Benchmark for La2Zn5Sn (Cmcm)

### Volume
| source | value | notes |
|---|---|---|
| r2SCAN | 21.59 Å³/atom | calculated |
| r²SCAN+rVV10 | 21.26 Å³/atom | calculated |
| measured | 21.76 Å³/atom | 200 K, diffraction |